DFT results

Formula	Space group	measured	Method	Remark	Atomic volume [Å³/atom]
trigonal Pt₂AgS₃	P3̄m1	-	GGA-PBEsol	-	18.0
hexagonal Hf₂Mn₃Ge	P6₃/mmc	-	r²SCAN	doubtful	16.1
cubic niobium carbide	-	volume = 11.16 Å³/atom (diffraction)	r²SCAN	-	11.3
rhombohedral aluminum sulfide	R3̄c	-	HSE	-	17.1
tetragonal HfVO₄	I4₁md	-	SevenNet-0 (machine-learned potential)	-	11.6
beta-tridymite silica	-	volume = 15.23 Å³/atom (diffraction)	HSE	-	16.9
orthorhombic CaZr₂Ir₂	Fmmm	-	BEEF-vdW	-	22.9
orthorhombic Fe₃B₄	Immm	-	PET-OMat-S (machine-learned potential)	-	7.6
cubic Fr₂ScAgCl₆	Fm3̄m	-	r2SCANh	-	29.1
tetragonal Nb₂Au₃	I4/mmm	-	GGA-PBEsol	-	17.0
tetragonal NbRuNiAl	I4̄m2	-	PET-OMat-S (machine-learned potential)	-	14.3
Cs3AuGe4	Pmmn	volume = 35.69 Å³/atom (diffraction)	HSE	-	37.4
orthorhombic ordered PbSnSe₀.₅S₀.₅Te	Pmm2	-	GGA-PBEsol	-	29.3
monoclinic Y₂Au₂Zn₃	C2/m	-	GGA-PBEsol	-	19.0
tetragonal LiAgSO₄	I4̄	-	r²SCAN	-	13.8
monoclinic FeCo₅B₂	P2₁	-	PET-OMat-S (machine-learned potential)	-	9.4
SnPbGeBr6	P312	-	DFT-LDA	-	30.5
cubic LiNbIrAl	F4̄3m	-	r2SCAN+SOC	-	14.5
hexagonal La₆CuAuAl₆Si₄	P6̄2m	-	r²SCAN	-	22.4
orthorhombic Pt₅PdCo₂Ni₄	Imm2	-	PET-OMat-S (machine-learned potential)	-	13.3
V4Al5Ga	P-1	-	r²SCAN	-	14.3
orthorhombic ordered Ge₀.₆Si₀.₄	Imm2	-	PET-OMat-S (machine-learned potential)	-	22.3
monoclinic Cs₂CaZn₂S₄	C2/m	-	vdW-DF-C09	-	25.0
tetragonal Cs₂PbCl₂I₂	I4/mmm	-	BEEF-vdW	-	47.5